r²SCAN gives BaCa2O7V2 in Cmcm, no. 63 a largest on-site spin moment of 0.910 Bohr magnetons.
LDA gives 2H-MoTe2 in P63/mmc, no. 194 (under 0.5 GPa) a lowest optical phonon frequency at Γ (imaginary shown as negative) of 32.74 cm^-1.
revPBE predicts that LuVIn in Fmm2 (+1.5% biaxial strain in the (010) plane) has a net spin moment of 0.00 μB per atom.
PBE predicts that Zn2NBr in Pnma (remark: doubtful) has a directional harmonic mean hole mass ⟨1/mh*⟩⁻¹ of 0.777 m_0.
PBE+U+D3(BJ)-ATM gives orthorhombic O5V2 in Pmmn, no. 59 (under 2 GPa) a cell volume per atom of 12.5 Å³ per atom. When O5V2 (Pmmn) at ambient pressure is measured, the volume is 12.91 Å³/atom (diffraction).
PBEsol gives Ge4SiC3 in P3m1 (at 1.5 GPa) a computed Eg of 0.00 eV.
r²SCAN predicts that cubic CaO3V (under 12 GPa) (remark: doubtful) has a largest on-site spin moment of 0.593 Bohr magnetons.
SevenNet-l3i5 (machine-learned potential) gives As2Ga6PSb3 in P31m, no. 157 a formation energy of -0.21 eV/atom.